Computed values

InGa3As2Sb2 [Cmm2], +2% biaxial strain in the (001) plane, other dimensions held by GGA-PBE (remark: without LO-TO splitting) → top zone-centre optical mode 209 cm⁻¹
lead titanate [Pm-3m], same cell size and shape as PbCrO₃ by HSE → computed bandgap energy 2.6 eV
rock-salt hafnium carbide [Fm-3m] by AM05 → electronic density of states near the Fermi level (within about 0.2 eV) 0.144 states/eV per atom
alpha-bismuth oxide, ε_biax = -3% in the (010) plane by r²SCAN → volume per atom 16 Å³ per atom; vs observed: unstrained Bi2O3 (P21/c): volume 16.47 Å³/atom (diffraction)
TiHf₃N₄ [Pm-3m] by GGA-PBEsol → electronic density of states near the Fermi level (within about 0.2 eV) 0.377 states/eV per atom
VFeS₂Se₂ [P-6m2] by PBE+D3(BJ) → E_f -0.5 eV atom⁻¹
cubic perovskite barium titanate, ε_biax = -2% in the (111) plane by rigid-ion Morse (force field) → volume per atom 12 Å³ per atom; vs observed: unstrained BaTiO3 (Pm-3m): volume 12.89 Å³/atom (diffraction)
wurtzite SiGe by GGA-PBE → incompressibility 74 GPa
GeBiSb₃Te₇ [P3m1], ε_biax = -3.6% in the (0001) plane by rev-vdW-DF2 → computed bandgap energy 0.0 eV
Sc₂LuLaO₆ [I-42m] by HSE03 → computed bandgap energy 4.6 eV
Co3NiSi8 [Pm-3m], at 12 GPa by GGA-PBEsol → volume per atom 12 Å³ per atom
GeSiN2O [Cm], -1.6% biaxial strain in the (100) plane by GGA-PBE → E_strained − E_unstrained 5.880 meV/atom, average in-plane normal stress (+ tensile, − compressive) -4.215 GPa
CsY2CuS4 [Cmcm] by GGA-PBEsol → wavenumber of the lowest-lying optical phonon at the Brillouin zone centre (negative if imaginary) 52.34 cm⁻¹
GeSi₅N₈ [Pm], ε_biax = -0.8% in the (010) plane by GFN1-xTB (tight binding) → E_strained − E_unstrained 1.791 meV/atom, average in-plane normal stress (+ tensile, − compressive) -3.119 GPa
GaSc₅N₆ [C2/m] by GGA-PBE → volume per atom 11 Å³ per atom
LiNaS₂ [P3m1] by HSE06@PBE → computed bandgap energy 2.1 eV
WHfO₅ [Pm], ε_biax = +4.5% in the (100) plane by GGA-PBEsol → E_strained − E_unstrained 32.86 meV/atom, average in-plane normal stress (+ tensile, − compressive) 8.052 GPa
W₂Se₃Te, 2D slab, -2% in-plane biaxial strain by LDA+SOC (remark: doubtful) → ionization energy 5.2 eV
Zr₂HfCN₂ [P3m1], ε_biax = -2% in the (11-20) plane by GGA-PBE → computed bandgap energy 0.0 eV
AlGaSb₂ [R3m] by GLLB-SC → directionally averaged hole effective mass (harmonic mean) 0.085 m_e
In₂TeSe [P6₃mc] by rev-vdW-DF2 → volume per atom 33 Å³ per atom
TaCrP8 [C2], +1% biaxial strain in the (001) plane by RPBE → electronic density of states near the Fermi level (within about 0.2 eV) 0.259 states/eV per atom
WMoS2Te2, sheet by r²SCAN (remark: doubtful) → EA 3.3 eV
AlGaN₂ [P3m1], uniaxial strain ∥ [1-100]: +2% by GW (G₀W₀@PBE) → computed bandgap energy 3.8 eV